Computed values

According to r²SCAN, hcp Sr has a frequency of the lowest Γ-point optical mode (negative values denote imaginary frequencies) of 40.74 cm-1, a 300 K lattice-scattering resistivity in the basal plane of 12.35 μΩ cm, a phonon-induced electrical resistivity in the c direction at 300 K of 10.31 μΩ cm, a dimensionless electron–phonon coupling λel-ph of 0.081 and a mean free path le of conduction electrons at 300 K of 28.05 nm. When Sr (Fm-3m) is measured, the resistivity is 13 μΩ cm (electrical conductivity) and the resistivity is 13.4 μΩ cm (298 K).
According to HSE06@PBE, ZnSrPF (P4/nmm) has a calculated minimum direct band gap of 1.661 eV.
At the PBEsol level, BaSe (Fm-3m) (constrained to the PbSe lattice) shows a calculated minimum direct band gap of 1.334 eV. As measured, unstrained BaSe (NaCl type, Fm-3m) has a smallest direct gap of 3.66 eV (single crystal, 2 K, direct gap at X point).
According to PET-OMAD-S (machine-learned potential), arsenopyrite FeAsS has a shear modulus (VRH average) of 111.2 GPa, an E_VRH of 267.2 GPa, a νH of 0.201, a polycrystalline P-wave velocity of 6.775 km s⁻¹, a vt (polycrystal) of 4.143 km s⁻¹ and a Debye temperature from elastic constants of 566.3 K.
According to PBEsol, PbBaSe2 (P4/mmm) has a cell volume per atom of 31.9 Å^3/atom.
According to PBE, CaGe (Cmcm) (remark: doubtful) has an average electron speed at the Fermi level of 4.066 10⁵ m/s.
At the PBEsol level, HfScB4 (Pmmm) shows a density of 7.555 g/cc, a mean nearest-neighbour distance of 2.036 Å, an average distance between Hf and its 12 nearest neighbours of 2.500 Å and an average distance between Sc and its 12 nearest neighbours of 2.502 Å.
At the PBEsol level, epsilon-ZrH2 (I4/mmm) shows a bulk resistivity at room temperature of 12.8 μΩ cm.
According to PBEsol, SnGaAg (R3m) has a calculated Eg of 0.00 eV.
According to WC, HfTaC2 (P4/mmm) has a formation enthalpy of -0.88 eV per atom.
At the PBEsol level, rock-salt HfC shows a length of lattice vector a of 4.607 Å, a density of 12.94 g/cc, a mean nearest-neighbour distance of 2.304 Å, a shortest bond length from C to its first coordination sphere of 2.304 Å and a longest C–neighbour distance in the first coordination sphere of 2.304 Å. In experiments on HfC (Fm-3m), a = 4.643 Å (NaCl type) and the density is 12.6 g/cm³ (theoretical density).
At the r²SCAN level, ordered Si0.5Sn0.5 (P63mc) (biaxially strained by +0.75% in the (0001) plane) shows a cell volume per atom of 27.5 Å^3/atom.
At the PBEsol level, BeCl2 (P3121) (remark: doubtful) shows an orientation-averaged linear thermal expansion coefficient αL(300 K) of 23.14 10⁻⁶/K and a linear expansion coefficient α∥c at 300 K of 7.913 10⁻⁶/K.
According to r2SCAN+rVV10, 2H-SnS2 (P-3m1) (+1.5% biaxial strain in the (0001) plane, other dimensions held) (remark: doubtful) has a reciprocal of the direction-averaged inverse hole effective mass of 0.581 m₀.
At the PBEsol level, AlB3N4 (P-43m) shows a cell volume per atom of 7.0 Å^3/atom.
At the LDA level, Pb2NH (R-3m) shows a mean density of states in a window of roughly ±0.2 eV centred on EF of 0.239 states/eV per atom and an average electron speed at the Fermi level of 8.549 10⁵ m/s.
At the PBEsol level, AuPd2In (P-3m1) shows a bulk modulus B0 of 146 GPa.
According to PBEsol, TiSi2 (I4/mmm) has a frequency of the lowest Γ-point optical mode (negative values denote imaginary frequencies) of 254.9 cm-1.
At the PBEsol level, Rb6Te2Se (Immm) shows a shear modulus (VRH average) of 6.01 GPa, an E_VRH of 15.69 GPa, a highest Γ-point phonon frequency of the simulation cell of 97.46 cm-1, a mixing energy relative to Rb2Se and Rb2Te in the Fm-3m structure of 4.905 meV per atom, a νH of 0.307 and a polycrystalline P-wave velocity of 2.552 km s⁻¹.
According to PBE0, zinc-blende GaAs (F-43m) (external pressure of 1 GPa) has a calculated minimum direct band gap of 2.049 eV. In the lab, GaAs (sphalerite, F-43m) at ambient pressure shows a band gap of 1.42 eV (298 K).
According to PET-OMat-S (machine-learned potential), RhMo3 (P-6m2) has a formation enthalpy of 0.16 eV per atom.
At the PBEsol level, rock-salt NaCl (Fm-3m) shows a length of lattice vector a of 5.604 Å, a density of 2.206 g/cc, a mean nearest-neighbour distance of 2.802 Å and an average distance between Na and its 6 nearest neighbours of 2.802 Å. In experiments on it, a = 5.64 Å (298 K) and the density is 2.2 g/cm³ (rocksalt, 298 K).
According to LDA, WC-type NbN has a C33 of 841.8 GPa, a C44 of 243.6 GPa, a νH of 0.227, a polycrystalline P-wave velocity of 8.885 km s⁻¹, a vt (polycrystal) of 5.279 km s⁻¹ and a Debye temperature from elastic constants of 795.2 K. Experiment gives NbN (hexagonal epsilon-NbN, P63/mmc) a Poisson's ratio of 0.272 (ceramic, 300 K, ultrasonic interferometry), a longitudinal speed of sound of 8.77 km/s (ceramic, 300 K, ultrasonic interferometry), a transverse speed of sound of 4.91 km/s (ceramic, 300 K, ultrasonic interferometry) and a Debye temperature of 738 K (ceramic, 300 K, from elastic constants, ultrasonic interferometry).
According to PET-MAD-S 1.6 (machine-learned potential), antifluorite Na2S (external pressure of 1.5 GPa) has a cell volume per atom of 21.9 Å^3/atom. Measurements on Na2S (Fm-3m) at ambient pressure find a volume of 23.39 Å³/atom (diffraction).